Computed values

PET-MAD-S 1.6+D3(BJ) (machine-learned potential) gives AgAlSSe (No. 9) an average volume per atom of 22 Å3/atom. PET-OMAD-S (machine-learned potential) predicts that InGaAl2P4 (No. 111) (-1.2% uniaxial deformation along [001]) has an average volume per atom of 21 Å3/atom. LDA gives indium (In) (No. 220) ((001)-plane biaxial strain: -1%) an average volume per atom of 25 Å3/atom. As measured, unstrained In (I4/mmm) has a volume of 26.14 Å³/atom (diffraction). revPBE predicts that ReIrCu2P6 (No. 148) (P = 4 GPa) has an average volume per atom of 16 Å3/atom. SevenNet-0 (machine-learned potential) gives In5Bi3 (I4/mcm) (+0.75% uniaxial strain along [110]) an average volume per atom of 30 Å3/atom. PBE gives ordered W0.5Mo0.5Co3 (No. 187) ((11-20)-plane biaxial strain: +0.8%) an average volume per atom of 12 Å3/atom. PET-OMat-S (machine-learned potential) gives 2H-zinc sulfide (initially wurtzite) an average volume per atom of 20 Å3/atom. As measured, ZnS (P63mc) has a volume of 19.81 Å³/atom (diffraction). BLYP gives LiIrGa2 (No. 225) ((001)-plane biaxial strain: +1.5%) an average volume per atom of 15 Å3/atom. As measured, unstrained LiIrGa2 (Fm-3m) has a volume of 13.53 Å³/atom (diffraction). EAM (force field) gives Au3Ag2Cu2Al2 (No. 156) (P = 3 GPa) an average volume per atom of 16 Å3/atom. r2SCAN predicts that CuTiS2 (No. 164) has an average volume per atom of 15 Å3/atom. Tersoff (force field) predicts that SiO2 (P6222) (+1.2% biaxial strain in the (0001) plane) has an average volume per atom of 14 Å3/atom. In experiments on unstrained SiO2 (P6222), the volume is 13.23 Å³/atom (diffraction). MACE-MPA-0 (machine-learned potential) gives CaCo2ZrO6 (R32) (at 1.5 GPa) an average volume per atom of 10 Å3/atom. SevenNet-0 (machine-learned potential) gives KTiHf2O6 (No. 38) an average volume per atom of 14 Å3/atom. rev-vdW-DF2 predicts that MoReSe4 (No. 187) has an average volume per atom of 20 Å3/atom. PBE gives diamond-cubic Ge (Fd-3m) an average volume per atom of 24 Å3/atom. As measured, Ge (Fd-3m) has a volume of 22.63 Å³/atom (diffraction). PBE gives iron monoaluminide (FeAl) (No. 221) (-2% uniaxial deformation along [001]) an average volume per atom of 12 Å3/atom. When unstrained FeAl (Pm-3m) is measured, the volume is 12.32 Å³/atom (diffraction). MACE-MPA-0 (machine-learned potential) predicts that InBAsSb (Pmm2) (at 1.5 GPa) (remark: doubtful: it relaxed to a cell whose proportions differ from the given one's by over 8%) has an average volume per atom of 22 Å3/atom. PBE gives KCoNiIn9 (No. 187) an average volume per atom of 25 Å3/atom. PBEsol predicts that Sr2MnS4 (No. 139) ((001)-plane biaxial strain: +3.6%) has an average volume per atom of 23 Å3/atom. SevenNet-l3i5 (machine-learned potential) predicts that GaVC2 (No. 186) has an average volume per atom of 12 Å3/atom. PBEsol gives NiO (Fm-3m) (remark: doubtful) an average volume per atom of 9 Å3/atom. Experiment gives it a volume of 9.11 Å³/atom (diffraction). PBEsol gives AlPN2 (R3m) an average volume per atom of 10 Å3/atom. MACE-MPA-0 (machine-learned potential) gives InGaAl2Sb4 (No. 156) (P3m1 configuration, 10% heteroatomic pairs) an average volume per atom of 31 Å3/atom. PBEsol gives full-Heusler MnNi2Ge an average volume per atom of 12 Å3/atom.